Simulation summary

Formula  Space group  System  expt.  Theory  Remark  Result
LaNiZnGa intermetallic  R3m  -  -  PET-OMat-S (machine-learned potential)  -  enthalpy of formation -0.44 eV atom⁻¹
Ge5Si3  Pm  under biaxial strain of +1.2% in the (001) plane  -  r²SCAN  -  lattice parameter a 6.565 Å; unit cell dimension b 3.977 Å; length of lattice vector c 6.764 Å; crystallographic density Dx 4.207 g/cm3; mean distance to the closest neighbouring atom 2.410 Å; minimum distance from Si to its nearest neighbors 2.391 Å
cadmium mercury zinc sulfide (Cd3Hg2Zn3S8)  P3m1  -3% (0001) biaxial strain, out-of-plane dimension fixed  -  Stillinger-Weber (force field)  -  wavenumber of the lowest-lying optical phonon at the Brillouin zone centre (negative if imaginary) 28.87 1/cm
Sn5Ge4Si  R3m  -  -  MACE-MPA-0 (machine-learned potential)  -  Hill shear modulus 17.04 GPa; aggregate Young's modulus Y (VRH) 46.03 GPa; C11 72.13 GPa; C12 37.46 GPa; C13 38.17 GPa; C33 93.32 GPa
KBe2BO3F2  R32  -  volume = 11.78 Å³/atom (diffraction)  mBEEF  -  volume per atom 11.9 A^3/atom
Sn3GeO8  P-4m2  +1% biaxial strain in the (110) plane  -  r²SCAN+D3(BJ)-ATM  without LO-TO splitting  ω_max(Γ) 794 1/cm
WAlO4  Cmmm  +1.2% biaxial strain in the (010) plane  -  GGA-PBEsol  -  computed band gap Eg 0.00 eV
zirconium titanium oxide (Zr3TiO8)  P-43m  -  -  HSE  -  computed lowest direct bandgap 5.168 eV